With DFT-LDA, we obtain for the (11-20) surface of MgSnN2 (R3m) (6.8 Å film) a conduction band minimum below the vacuum level of 4.95 eV. With DFT (PBE), we obtain for the (100) surface of HfO2 (P42/nmc) (3.6 Å film) a mean nearest-neighbour (NN) spacing of 1.995 Å, a film thickness measured between the outermost atomic centers of 1.888 Å and a min. internuclear distance of 1.995 Å. Calculations on AlB2N3 (Cc) with DFT (PBEsol) yield an atomic volume of 8.9 Å^3/atom. With PBE+D3(BJ), we obtain for WSSe (P-6m2) a cell length a of 3.212 Å and a c-axis length of 12.45 Å. Calculations on a neutral thallium monovacancy (VTl) in rock salt thallium chloride (32-atom cell, Tl-rich) with r2SCAN meta-GGA (remark: doubtful) yield a formation energy of 2.33 eV. Calculations on a 2D form of ordered AlTe0.5Se0.5 with DFT (PBE) (remark: doubtful) yield a conduction band minimum below the vacuum level of 3.62 eV. As measured, MgO (Fm-3m) has a volume of 9.34 Å³/atom (296 K, diffraction). Calculations on MgO (Fm-3m) with DFT-LDA yield an atomic volume of 9.0 Å^3/atom. With DFT (PBEsol), we obtain for the ordered Hf0.5Ti0.5O2(110) surface (Pmc2_1) (7.1 Å film) a surface energy per unit area of 0.48 J/m². Calculations on InGaAl2Se2S4 (Pm) with PET-OMat-S (machine-learned potential) yield a transverse wave speed c_T in a polycrystalline solid of 1.899 km s⁻¹ and a θ_D from the mean sound velocity of 214.4 K. Calculations on the rutile molybdenum dioxide(100) surface (P4_2/mnm) (11.7 Å film) with DFT (PBE) yield an electronic DOS in a window of about ±0.2 eV centered on the Fermi energy of 0.379 states/eV per atom, a spin polarization around the Fermi energy of 30.87 % and a maximum spin magnetic moment on a single atom of 1.067 Bohr magnetons. Experiment gives Ni (Fm-3m) a C44 of 124.7 GPa (cubic, single crystal, 298 K), an ordered moment of 0.62 μB (for Ni, neutron scattering), a Poisson's ratio of 0.31 (fcc, 298 K), a longitudinal speed of sound of 5.7 km/s (293 K), a transverse speed of sound of 2.96 km/s (polycrystal, 293 K) and a Debye temperature of 450 K (low-temperature value). With DFT (PBEsol), we obtain for nickel (Ni) (Fm-3m) an elastic stiffness constant C44 of 151.0 GPa, a maximum spin magnetic moment on a single atom of 0.673 Bohr magnetons, a Voigt-Reuss-Hill Poisson ratio ν_VRH of 0.293, a longitudinal sound velocity v_l (polycrystalline) of 6.348 km s⁻¹, a transverse wave speed c_T in a polycrystalline solid of 3.433 km s⁻¹ and a θ_D from the mean sound velocity of 522.8 K. With HSE06 hybrid DFT, we obtain for PbGePBr (Pmn2_1) a calculated energy gap of 0.92 eV.